Co$_2$NiSi$_6$(10$\bar{1}$0) surface [P$\bar{3}$m1, trigonal], 9.8 Å film by DFT (PBEsol) => mean nearest-neighbour distance 2.271 Å, film thickness (nucleus to nucleus) 8.624 Å, minimum atomic pair distance r$_{min}$ 2.242 Å
NaLiMgC$_2$O$_6$ [R3, rhombohedral] by HSE06@PBE => calculated band gap 6.3 eV
dichromium tritelluride (Cr$_2$Te$_3$) [R$\bar{3}$, rhombohedral], (11$\bar{2}$0) surface plane, 10.2 Å film by DFT (PBEsol) => total magnetic moment per atom 1.2 μ_B/atom
InGaSe2 [R3m], sheet, 1 layer by PBE+D3(BJ) => cleaving energy 0.3 J/m^2
MoW$_2$Se$_3$Te$_3$ [Cm, monoclinic] by DFT-LDA (remark: doubtful: it includes the strain energy of another functional's geometry) => E$_{form}$ -0.4 eV per atom
PbCdSnTe$_2$Se [Cm, monoclinic] by DFT (PBEsol) => E$_{form}$ -0.3 eV per atom
PtGe2 [Pnnm], neutral Pt-on-Ge antisite, 24-atom cell, Ge-rich by SCAN (remark: doubtful: it includes the strain energy of another functional's geometry) => defect formation enthalpy ΔH$_f$ 2.3 eV
chromium gallium carbide MAX phase [P6$_3$/mmc, hexagonal], neutral Cr vacancy, 32-atom cell by DFT (PBEsol) => N(E) within ~0.4 eV of E$_F$ 0.774 states/eV per atom, spin polarisation in the vicinity of the Fermi level 4.36 %, cell spin magnetic moment 1.585 μ_B, highest spin moment of any atom 0.521 μ_B
ZrVCoSi$_2$ [I$\bar{4}$m2, tetragonal] by DFT-LDA => N(E) within ~0.4 eV of E$_F$ 0.978 states/eV per atom, spin polarisation in the vicinity of the Fermi level 11.01 %, highest spin moment of any atom 0.774 μ_B
SiGe [P$\bar{6}$m2, hexagonal], neutral Si on the Ge site (next to 3 Ge and 1 Si), 32-atom cell by HSE03 => calculated largest energy gap near the Fermi level 0.606 eV, calculated HOMO-LUMO gap 0.606 eV; vs measured: Si0.5Ge0.5 (alloy, amorphous): optical gap 1.43 eV (film, hydrogenated a-Si,Ge:H, about 50 at.% Ge, magnetron sputtered, Tauc plot)
YNbO4 [P2/c], neutral H interstitial, 24-atom cell by DFT (PBEsol) => max. displacement of host atoms 0.220 Å
RuFe$_2$ [Fmmm, orthorhombic] by PET-OMat-S (machine-learned potential) => lowest ω$_{opt}$(Γ) (< 0 if imaginary) 74.92 cm-1
CdAlInTe$_4$ [I$\bar{4}$, tetragonal], neutral Cd vacancy, 35-atom cell, from the pure elements by DFT (PBEsol) (remark: doubtful: it includes the strain energy of another functional's geometry) => defect formation enthalpy ΔH$_f$ 2.5 eV
InGa$_3$PAs$_2$Sb [Pm, monoclinic] by DFT (PBEsol) => theoretical density 5.233 g/cm³, mean nearest-neighbour distance 2.480 Å, lattice parameter along the a axis 7.152 Å, cell parameter along the b axis 4.105 Å, cell length c 7.178 Å, conventional-cell β 109.4 degrees
w-boron nitride(10$\bar{1}$0) surface, 11.0 Å film by DFT (PBEsol) => E$_{vac}$ − E$_{VBM}$ 6.5 eV
GaAlSb$_2$ [R3m, rhombohedral] by DFT (PBEsol) => E$_{form}$ -0.1 eV per atom
SnSi, (100) film, about 11 Å thick by DFT (PBE) => lattice parameter along the a axis 3.043 Å, cell parameter along the b axis 5.359 Å, mean nearest-neighbour distance 2.745 Å, thickness between the outermost atoms 8.261 Å
AlAg [P4/mmm, tetragonal] by EAM (force field) => volume per atom 17 Å³/atom; vs measured: AlAg (R-3m): volume 17.18 Å³/atom (diffraction)
Sc$_2$InAlN$_4$(11$\bar{2}$0) surface [R$\bar{3}$m, rhombohedral], 4.7 Å film by DFT (PBEsol) => calculated minimum direct band gap 0.519 eV
TiP-type HfP [P63/mmc], (11-20) surface, 3.6 Å film by DFT (PBEsol) => work function φ 4.6 eV
Ta$_3$S$_5$Te [Cm, monoclinic], 2D sheet, 1 layer by PBE+D3(BJ) => E$_{form}$ -0.9 eV per atom
SnGe$_3$ [P6$_3$mc, hexagonal], neutral Ge vacancy (next to 3 Ge and 1 Sn), 32-atom cell by r2SCAN meta-GGA (remark: doubtful: the moment doesn't fit the electron count, so bands are partly filled on this k-mesh) => cell spin magnetic moment 0.613 μ_B, highest spin moment of any atom 0.050 μ_B
Ti$_2$SiGe(010) surface [P2$_1$/m, monoclinic], 5.4 Å film by DFT (PBEsol) => mean nearest-neighbour distance 2.477 Å, film thickness (nucleus to nucleus) 4.086 Å, minimum atomic pair distance r$_{min}$ 2.365 Å
CoAg(11$\bar{2}$0) surface [P$\bar{6}$m2, hexagonal], 9.3 Å film by r2SCAN meta-GGA (remark: doubtful: it includes the strain energy of another functional's geometry) => surface energy per unit area 1.1 J/m^2